crystal & symmetry & system & theory & result & measured \\
\hline
MnN$_2$W & P6$_3$/mmc & - & DFT-r2SCAN & net spin moment 0.0 μ_B/atom & - \\
Ga$_2$Li$_5$ & C2/m & - & DFT-r2SCAN & volume 16 A^3/atom & - \\
CoLiSb & F-43m & spin-unpolarized & DFT-r2SCAN & ΔE$_f$ 0.0 eV/atom & - \\
AsBiLi$_2$Mn$_2$ & P4/nmm & - & r²SCAN+rVV10 & net spin moment 0.0 μ_B/atom & - \\
2H-AuAlO2 & P63/mmc & - & r²SCAN+rVV10 & mass per unit volume 9.64 g/cm3; E$_{compound}$ − E$_{competing}$ phases 19 meV/atom; cohesive energy 5.44 eV/atom & - \\
Cu$_5$I$_{13}$Ti$_2$ & P1 & - & r²SCAN+rVV10 & volume 31 A^3/atom & - \\
BiO$_3$Sr & I4/m & - & r²SCAN+rVV10 & volume 15 A^3/atom & BiO3Sr (P21/c): volume = 15.38 Å³/atom (diffraction) \\
Li4CuFe3O8 & R-3m & - & r²SCAN+U & maximum local moment m$_{max}$ 3.99 Bohr magnetons; magnetization 0.00 T; energetic preference for ferromagnetism over the lowest-lying alternative ordering -6 meV per magnetic atom & - \\
Al$_3$Cu$_{10}$Hf$_3$ & Pm-3m & - & DFT-r2SCAN & ΔE$_f$ -0.2 eV/atom & - \\
LaCuPt2Se4 & P42/mmc & - & r²SCAN+rVV10 & computed band gap 0.0 eV & - \\
Br$_5$Re$_3$S$_2$ & R3 & - & DFT-r2SCAN & electronic part of the relative permittivity at the r²SCAN level 4.72 & - \\
Ba3SnS5 & I4/mcm & - & HSEsol & ΔE$_f$ -1.8 eV/atom & - \\